{"compound": "SnTiO4", "space_group": "I-4m2", "method": "DFT (PBEsol)", "volume [Å³/atom]": 12.7}
{"compound": "RuW3", "space_group": "Pm-3m", "method": "DFT (PBEsol)", "volume [Å³/atom]": 15.2}
{"compound": "Al2Ga2As3Sb", "space_group": "Cmm2", "system": "under uniaxial strain of +2% in the [010] direction", "method": "DFT (r2SCAN)", "volume [Å³/atom]": 24.6}
{"compound": "ScGaAl2N4", "space_group": "Cmmm", "system": "-0.75% uniaxial strain along [100]", "method": "DFT (PBEsol)", "volume [Å³/atom]": 9.3}
{"compound": "Cu3Mo", "space_group": "P63/mmc", "method": "hybrid DFT (HSE06)", "volume [Å³/atom]": 12.8}
{"compound": "GaIn3P2Sb2", "space_group": "Cm", "method": "HISS+SOC", "volume [Å³/atom]": 28.1}
{"compound": "PtCdF6", "space_group": "R-3", "method": "PET-OMat-S (machine-learned potential)", "volume [Å³/atom]": 14.9, "measured": "volume = 13.82 Å³/atom (diffraction)"}
{"compound": "In2Ca2Se5", "space_group": "P-3m1", "method": "rev-vdW-DF2", "volume [Å³/atom]": 28.8}
{"compound": "Y2NBr3", "space_group": "C2/m", "method": "hybrid DFT (HSE06)", "volume [Å³/atom]": 28.8}
{"compound": "Zn4MgSe3Te2", "space_group": "Cm", "system": "-2% (001) biaxial strain", "method": "DFT (PBEsol)", "volume [Å³/atom]": 24.8}
{"compound": "Cd2SiO4", "space_group": "P-3m1", "method": "PET-OMAD-S (machine-learned potential)", "volume [Å³/atom]": 13.2}
{"compound": "TaBiBa2O6", "space_group": "R-3", "method": "DFT (PBEsol)", "volume [Å³/atom]": 15.5}